Crystal; Symmetry; Case; Method; Remark; Result; measured
Ir3Pt; #10; -; LDA; -; "near-Fermi-level density of states (DOS, window half-width ≈ 0.2 eV) 1.306 states/eV per atom; average vF 4.658 10⁵ m/s"; -
SnGeSi6; Pm; +1.5% uniaxial strain along [010], other dimensions held; GFN1-xTB (tight binding); -; calculated bandgap energy 0.0 eV; -
CoNiPtRu; #47; at the lattice parameters of FeCoPtNi; PBEsol; -; net magnetic moment μ 0.5 μB/atom; -
CCrTi; #156; -; SevenNet-0 (machine-learned potential); -; volume per atom 12 Å³/atom; -
ordered Sn0.5GeSi1.5N4; #6; -; PBE; -; CBM effective mass 0.36 m₀; -
CdO7Si2Ti; #5; -; MACE-MPA-0 (machine-learned potential); -; lowest optical phonon frequency at Γ (imaginary shown as negative) 11.00 cm^-1; -
HgSe2Te4Zn5; #156; -; LDA; -; ΔEf -0.4 eV/atom; -
ordered Ge2.5Sn0.5N4; #82; -; SevenNet-l3i5+D3(BJ) (machine-learned potential); -; volume per atom 12 Å³/atom; -
cubic CsF3Mn; #221; -; PBE; -; net magnetic moment μ 0.0 μB/atom; -
BCo; #62; under uniaxial strain of -1.2% in the [100] direction; PBEsol; -; "unit-cell parameter a 5.034 Å; cell length b 3.067 Å; lattice parameter c 3.904 Å; calculated density 7.686 g/cm^3; average nearest-neighbor distance ⟨dNN⟩ 1.954 Å; shortest center-to-vertex distance in the B coordination polyhedron 1.853 Å"; "BCo (Pnma): a = 5.25, b = 3.042, c = 3.956 Å (powder X-ray diffraction, on the paper's own axes); unstrained BCo (Pnma): density = 7.25 g/cm³ (291 K)"
Mg6ZnS7; R-3m; -1.5% biaxial strain in the (0001) plane; PBE; -; CBM effective mass 0.42 m₀; -
W2Mo2S5Se3; -; sheet, +1.2% uniaxial strain in its plane, at right angles to a shortest lattice vector; r2SCAN; doubtful; ionisation energy 5.5 eV; -
V2NiGaN; P4/mmm; -; PET-OMat-S (machine-learned potential); -; bulk modulus K 189 GPa; -
O6PbSnSr2; #123; -; MACE-MPA-0 (machine-learned potential); without LO-TO splitting; highest phonon wavenumber at q = 0 (without LO–TO splitting) 678 cm^-1; -
ordered HgS0.25Se0.5Te0.25; #156; -; PBE0; -; calculated Eg (direct) 0.683 eV; -
Ir; -; -; PBE; -; bulk modulus K 351 GPa; bulk modulus = 355 GPa (fcc, 300 K)
HgTe6Zn5; #6; -; PBEsol; -; volume per atom 29 Å³/atom; -
ordered AlAs0.5P0.5; #115; uniaxially strained by -1.5% along [110], zero transverse strain; PBE; -; "E_strained − E_unstrained 1.869 meV/atom; uniaxial stress (tension positive) -1.744 GPa"; -
CSi9; #119; -; GFN1-xTB (tight binding); -; volume per atom 19 Å³/atom; -
Cu3Au-type Pt3Ti; -; -; PBEsol; -; "stiffness matrix element C44 156.2 GPa; ν (Hill average) 0.298; aggregate compressional wave velocity VP 4.949 km/s; polycrystalline transverse sound velocity 2.655 km/s; Debye temperature (elastic) 359.5 K"; -
BaNbO6SrZr; #216; -; PBEsol; -; "unit-cell parameter a 8.195 Å; calculated density 6.097 g/cm^3; average nearest-neighbor distance ⟨dNN⟩ 2.196 Å"; -
In2PAs; R3m; -; GFN1-xTB (tight binding); -; "Voigt–Reuss–Hill shear modulus 19.53 GPa; polycrystalline Young's modulus (Hill) 52.88 GPa; stiffness matrix element C11 90.48 GPa; stiffness matrix element C12 47.48 GPa; stiffness matrix element C13 42.39 GPa; stiffness matrix element C33 95.66 GPa"; -
BeCrCsF6; #11; -; PBE+U; -; ΔEf -3.2 eV/atom; -
K2NiF4-type Rb2MgF4; I4/mmm; -; PET-MAD-S 1.6 (machine-learned potential); -; volume per atom 16 Å³/atom; -